DFT results

Q: What does DFT-PBEsol give for Zn2ScGa3O8 [R-3m]?
A: The volume is 10.7 Å³ per atom.

Task: estimate the DFT-PBEsol result for B3AlP3As [Amm2] (at 1.5 GPa).
Answer: volume 14.0 Å³ per atom

Task: estimate the DFT (LDA) result for GaTaO4 [Cmmm] (under uniaxial strain of +2% in the [010] direction).
Answer: volume 10.8 Å³ per atom

Q: What does HSE12s give for TaZrCGe [P-6m2]?
A: The volume is 15.0 Å³ per atom.

Q: What does DFT-r2SCAN give for NbW [Cmmm] (at 2.5 GPa)?
A: The volume is 16.6 Å³ per atom.

Q: What does vdW-DF3-opt1 give for L12 ZrAl3 [Pm-3m] (under 12 GPa)?
A: The volume is 15.4 Å³ per atom.
When ZrAl3 (I4/mmm) at ambient pressure is measured, the volume is 17.34 Å³/atom (diffraction).

Q: What does DFT-r2SCAN give for Hg2Be3S4Se [R3m]?
A: The volume is 19.1 Å³ per atom.

Q: What does DFT-r2SCAN give for MgAgSe2O6 [C2/m]?
A: The volume is 14.7 Å³ per atom.

Task: estimate the BLYP+U result for CaGd2InS [P4/mmm] (remark: not the ground state).
Answer: volume 30.5 Å³ per atom

Q: What does DFT-HSE06 give for LiGaS2 [I-42d] (remark: doubtful: two programs disagree under PBEsol)?
A: The volume is 20.0 Å³ per atom.
In the lab, LiGaS2 (Pna21) shows a volume of 19.90 Å³/atom (diffraction).

Q: What does DFT-r2SCAN give for CaNiGa2 [Cmcm]?
A: The volume is 18.0 Å³ per atom.
As measured, it has a volume of 18.29 Å³/atom (293 K, diffraction).

Q: What does HSE06+D3 give for Te2AsPCl2 [Pm]?
A: The volume is 27.1 Å³ per atom.